Calculated properties

## ordered Ba0.5Sr0.5Al2S2Se2 in C222
r2SCAN meta-GGA results
remark: without LO-TO splitting
top optical phonon: 484 cm⁻¹

## Mo3SSe4Te in Cm, -3.6% biaxial strain in the (100) plane, other dimensions held
rVV10 results
lowest optical phonon at the zone centre (negative if imaginary): 85.99 cm⁻¹

## MoP2 in C2/m, biaxially strained by +3% in the (001) plane
WC results
volume: 15 Å³ per atom

## ordered Ga0.25In0.75As in Pmn21
HSE06 hybrid DFT results
theoretical band gap: 0.6 eV
lab value: Ga0.25In0.75As (alloy, F-43m): band gap = 0.57 eV (12 K, band-to-band photoluminescence peak)

## MgScNi4 in F-43m
rMS-RPBEl results
density of states within about 0.2 eV of the Fermi level: 0.737 states/eV per atom

## Pb3ZnSTeSe2 in Amm2
PET-OMAD-S (machine-learned potential) results
bulk modulus: 29 GPa

## B1 NbC, biaxially strained by +1% in the (110) plane
r2SCAN meta-GGA results
theoretical band gap: 0.0 eV
lab value: unstrained NbC (NaCl type, Fm-3m): band gap = 0 eV (a metal, no gap)

## Ba3TaN3 in Cmcm
r2SCAN meta-GGA results
density: 6.458 g/cm³
mean distance to the nearest neighbour: 2.311 Å
lattice constant a: 9.435 Å
lattice constant b: 11.67 Å
lattice constant c: 5.929 Å
mean distance from the Ba site to its first shell of neighbours: 2.909 Å

## Rh6GaSn in Cmmm
r2SCAN meta-GGA results
density of states within about 0.4 eV of the Fermi level: 0.965 states/eV per atom
highest zone-centre vibration of the computed cell: 246.3 cm⁻¹
energy of mixing from Rh3Sn and Rh3Ga in the I4/mmm structure: 14.36 meV/atom

## HfAlC2 in P4/mmm
PET-OMat-S (machine-learned potential) results
remark: without LO-TO splitting
top optical phonon: 688 cm⁻¹

## Ta3Nb3As3Sb2P in C2, under an applied pressure of 2 GPa
DFT (PBEsol) results
theoretical band gap: 0.0 eV

## ordered SrMgSi0.5Ge0.5 in P4mm, uniaxially strained by -0.75% along [110]
PET-OMAD-S (machine-learned potential) results
volume: 25 Å³ per atom

## CuPdAg4 in C2/m
PET-MAD-S 1.6 (machine-learned potential) results
energy of formation: 0.0 eV per atom

## ZrTaS4 in Cm
HSE06+D3(BJ) results
bulk modulus: 57 GPa

## Al4N3P in Cm, +2.25% shear strain between [010] and [100]
HSE06 hybrid DFT results
mean distance to the nearest neighbour: 1.953 Å
shortest distance from P to its first shell of neighbours: 2.187 Å
longest distance from P to its first shell of neighbours: 2.230 Å

## Zr2As in P4/nmm
vdW-DF3-opt2 results
density of states within about 0.4 eV of the Fermi level: 0.617 states/eV per atom

## RhZn2Ga in P63/mmc
DFT (PBEsol) results
density of states within about 0.2 eV of the Fermi level: 0.455 states/eV per atom
shear modulus (Hill average): 42.01 GPa
Young's modulus (Hill average): 114.0 GPa
elastic constant C11: 214.5 GPa
elastic constant C12: 128.4 GPa
elastic constant C13: 87.06 GPa

## CdAl4P4Se in R3m
MACE-MPA-0 (machine-learned potential) results
volume: 22 Å³ per atom

## Mg2NaAlTe4 in I-42m
HSE06 hybrid DFT results
theoretical smallest direct gap: 3.039 eV

## coloradoite (HgTe)
r2SCAN+SOC results
theoretical band gap: 0.0 eV
lab value: band gap = 0 eV (a semimetal, at an unstated temperature)

## MgBeZn2Te4 in P3m1
r2SCAN meta-GGA results
energy of formation: -0.6 eV per atom

## Pd5In in R32
PET-MAD-S 1.6 (machine-learned potential) results
shear modulus (Hill average): 39.72 GPa
Young's modulus (Hill average): 109.6 GPa
elastic constant C11: 213.7 GPa
elastic constant C12: 130.6 GPa
elastic constant C13: 110.2 GPa
elastic constant C33: 233.9 GPa

## MoCu3 in P4/mmm
N12-SX results
theoretical band gap: 0.0 eV

## SrCuSi in P4/nmm, fixed SrIrSi cell
HSE12s results
theoretical band gap: 0.0 eV